Calculations on BaGa₂As₂ (space group P2/m, monoclinic) with r2SCANh yield a magnetization M of 0.00 μ_B/atom.
With HSE, we obtain for LiGe₂N₃ (space group Cmc2₁, orthorhombic) a computed minimum direct band gap of 4.43 eV, a theoretical density of 4.87 g/cm^3 and an E_hull (compound itself excluded from the hull) of -114 meV per atom. When it is measured, the band gap is 3.9 eV (powder, diffuse reflectance).
With r2SCAN+rVV10, we obtain for the (112) surface of GaGe2Sb (space group I-42d) a surface energy per unit area of 0.79 J m⁻².
With r2SCAN+rVV10, we obtain for the (120) surface of C8N2F4 (space group P212121) a surface energy per unit area of 0.16 J m⁻².
With r²SCAN, we obtain for Y₂O₃ (space group R3̄c, rhombohedral) a theoretical density of 5.15 g/cm^3, an E_hull (compound itself excluded from the hull) of 50 meV per atom and a cohesive energy of 7.17 eV atom⁻¹. As measured, Y2O3 (Ia-3) has a cohesive energy of 7.21 eV per atom (with the zero-point motion left in, extrapolated to 0 K, from enthalpies of formation and atomisation). As measured, Y2O3 (cubic, Ia-3) has a density of 5 g/cm³.
With r²SCAN, we obtain for the (201) surface plane of Ti₃Nb₂C₄ (space group C2/m, monoclinic) a surface energy per unit area of 2.55 J m⁻².
Calculations on LiHgI₃ (space group Cmc2₁, orthorhombic) with r2SCAN+rVV10 yield a theoretical density of 5.63 g/cm^3, an E_hull (compound itself excluded from the hull) of 4 meV per atom and a cohesive energy of 2.09 eV atom⁻¹.
Calculations on Gd3ZnAlS7 (space group P63) (temperature: 300) with Boltzmann equation in the hybrid HSE06 (remark: without scattering by spins) yield a HSE06-BTE ⟨κl⟩ at room temperature of 0.86 W/m-K, a smallest eigenvalue of κ_lat (HSE06, phonon BTE, T = 300 K) of 0.69 W/m-K and a max/min LTC anisotropy at room temperature (DFT-HSE06 + BTE) of 1.72.
With r2SCAN+rVV10, we obtain for the (210) surface plane of HfZn (space group Pm3̄m, cubic) a surface energy per unit area of 2.37 J m⁻².
Calculations on Na₃CdIn (space group P2₁/m, monoclinic) with r²SCAN yield a r2SCAN square-wire resistivity ρ (w = 8 nm, T = 300 K, any SOC correction included) of 31.4 μΩ cm, a r2SCAN Drude scattering time τ of electrons at room temperature, including any SOC correction of 11.5 fs, a ρph(77 K) from Ziman's formula (r2SCAN, with any SOC correction) of 6.02 μΩ cm, a ħω_p (r2SCAN, incl. any SOC correction) of 3.98 eV, a r2SCAN phonon-limited temperature coefficient of resistivity α at room temperature with any correction for spin-orbit coupling of 0.341 % per K and a maximum-to-minimum directional resistivity ratio from r2SCAN with any spin-orbit coupling correction of 2.87.
With r²SCAN, we obtain for Sr₂F₅ (space group Ibam, orthorhombic) (remark: the magnetic order is undecided) a magnetization M of 0.14 μ_B/atom.
Calculations on La₂Zr₂O₅Se₂ (space group I4/mmm, tetragonal) with r2SCAN with independent particles and HSE06's gap, at 589 nm yield a double refraction at 589 nm (if that is longer than the direct-gap wavelength) of 0.032 and an index of refraction at λ = 589 nm (if hν is below the direct bandgap) of 2.39.
With r²SCAN, we obtain for Li3Ir (space group Fm-3m) a mean atomic volume of 13.0 A^3/atom.
Calculations on Sr₂Al₂SiO₇ (space group P2₁, monoclinic) with r²SCAN yield a mean atomic volume of 13.5 A^3/atom.
Calculations on InGaN₂ (space group Pna2₁, orthorhombic) with HSE yield an assured HSE06 hole DOS effective mass of 2.04 m_0.
Calculations on Cr4GeSe8 (space group F-43m) with r²SCAN (remark: the magnetic order is undecided) yield a site magnetic moment (max.) of 2.88 μ_B, a μ_0M_s of 0.00 T, a modulus of the electron spin polarization P(EF) of 0.00 % and an energy advantage of parallel spin alignment over the best alternative arrangement of -1 meV per magnetic atom.
With r2SCAN+rVV10, we obtain for the (100) surface plane of MgHg₂ZnTe₄ (space group I4̄, tetragonal) (remark: perhaps lowered by a distortion) a surface energy per unit area of 0.49 J m⁻².
Calculations on Ta₂MnB₂ (space group P4/mbm, tetragonal) with r²SCAN yield a mean atomic volume of 11.2 A^3/atom.
Calculations on Ag₂BeSiSe₄ (space group I4̄, tetragonal) with ensemble Monte Carlo (on r2SCAN's valleys corrected by HSE06) yield an average electron velocity over the first 50 nm at 100 kV/cm of 2.82 10⁷ cm/s and a drift velocity of electrons in an electric field of 100 kV/cm of 1.07 10⁷ cm/s.
Calculations on Mg₃ZnO₄ (space group Pm3̄m, cubic) with r2SCAN+rVV10 yield a magnetization M of 0.00 μ_B/atom.
With Boltzmann equation in r2SCAN, we obtain for InTa₃O₉ (space group P2₁/m, monoclinic) a fraction of the phonon thermal conductivity carried by interband tunneling at room temperature (r2SCAN BTE) of 26.98 %, a ratio of κL in the most conductive direction to that in the least conductive at room temperature (Boltzmann transport, r²SCAN) of 2.12, a smallest eigenvalue of the κL tensor at room temperature (r2SCAN-BTE) of 1.88 W/m-K, a mean ratio of phonon line width to phonon frequency at room temperature (DFT-BTE, r2SCAN) of 3.67 % and a r²SCAN-calculated mean κph at room temperature of 2.79 W/m-K.
Calculations on ThCoSn (space group P6̄2m, hexagonal) with r2SCAN+rVV10 yield a G-modulus of 55 GPa and a Young's modulus of 143 GPa.
Calculations on Ti₃Tc (space group Immm, orthorhombic) with r²SCAN yield a bulk elastic modulus of 148 GPa.
Calculations on thortveitite-type In₂Ge₂O₇ with HSE yield a computed energy band gap of 3.92 eV. In experiments on In2Ge2O7 (C2/m), the band gap is 4.43 eV.